DFT results

compound, space group, system, method, cell volume per atom [Å^3/atom], measured
Fe₄Ir₂GaGe, P-4m2, -, r2SCAN, 12.9, -
Ir₂Ni, P-3m1, -, r2SCAN, 13.1, -
HgS, P3m1, -, PET-OMat-S (machine-learned potential), 27.0, HgS (F-43m): volume = 25.05 Å³/atom (diffraction)
C₁₀H₂₂Cl₄Se₂Sn, C2/c, -, HSE06+D3, 11.8, "volume = 11.67 Å³/atom (120 K, diffraction)"
CdRu₂P, Cmcm, -, PBEsol, 15.0, -
Zr2S, P63/mmc, at 5 GPa, r2SCAN+SOC, 19.7, -
YCoIr₄, Cmmm, pressure: 10 GPa, PBEsol, 15.5, -
Cr₃WB₄, Pc, +2.4% equibiaxial strain in (001), PET-OMAD-S (machine-learned potential), 9.0, -
NbRu₂CoAl₂, Pmma, -, r2SCAN+rVV10, 13.6, -
LiSc₂BiO₆, R3, "R3 chemical order, 75% hetero-pairs", HSE06, 11.9, -
C5N4, R3c, -, BEEF-vdW, 16.3, -
RuAl5, P-3m1, -, MACE-MPA-0 (machine-learned potential), 15.7, -